Hg3AsSe4Br (P63mc): theory against experiment

Band gap
- calculated, r²SCAN+rVV10: 1.43 eV
- calculated, HSE06+D3: 1.82 eV
- calculated, DFT-HSE06: 1.91 eV
- calculated, r²SCAN+D4: 1.49 eV
- calculated, HSEsol: 1.95 eV
- experiment: 2.1 eV (optical absorption)